DFT (r2SCAN) predicts that CV2 (space group P-3m1) (+3% uniaxial strain along [0001]) has an average volume per atom of 11.0 Å3/atom. In experiments on unstrained CV2 (Pbcn), the volume is 10.99 Å³/atom (diffraction).
DFT (PBEsol) predicts that Sn$_{2}$GeSi$_{2}$ (space group R$\bar{3}$m, No. 166) (-1.6% equibiaxial strain in (0001)) has an average volume per atom of 25.3 Å3/atom.